Calculated properties

formula & symmetry & functional & remark & result & expt. \\
\hline
Br9 Cs3 N2 & Cm & DFT-r2SCAN & - & density 3.32 g/cm³; energy above competing phases 45 meV/atom; cohesive energy 2.59 eV/atom & - \\
α′-NaV₂O₅ & - & DFT-r2SCAN & - & density 3.51 g/cm³; energy above competing phases -17 meV/atom; cohesive energy 5.65 eV/atom & NaV2O5 (α', Pmn21): density = 3.47 g/cm³ (X-ray density from lattice constants) \\
Ba3 F4 Te1 & P4/mmm & r2SCAN+rVV10 & - & volume 23.8 Å³/atom & - \\
Al1 I1 Se1 & Pmn2₁ & DFT-PBE & - & density 3.54 g/cm³; energy above competing phases 0 meV/atom; cohesive energy 3.23 eV/atom & Al1 I1 Se1 (monoclinic, P21/m): density = 3.3 g/cm³ \\
Cl13 Cs3 Si1 Sn3 & P3̄ & HSEsol & - & theoretical band gap 4.85 eV & - \\
zirconium carbosulfide MAX phase & P6₃/mmc & DFT-r2SCAN & - & theoretical band gap 0.00 eV & band gap = 0 eV (211 MAX phase, hexagonal, metallic, no gap) \\
terbium iron garnet (Tb₃Fe₅O₁₂) & - & r2SCAN+U & 4f moments left out; the magnetic order is undecided & largest atomic moment 3.98 μB; magnetisation 0.24 T; lead of parallel spins over the best other order -191 meV per magnetic atom & saturation magnetisation = 0.0188 T (garnet, 293 K) \\
LaTeI & Pnma & r2SCAN+D4 & - & theoretical least direct gap 2.37 eV & - \\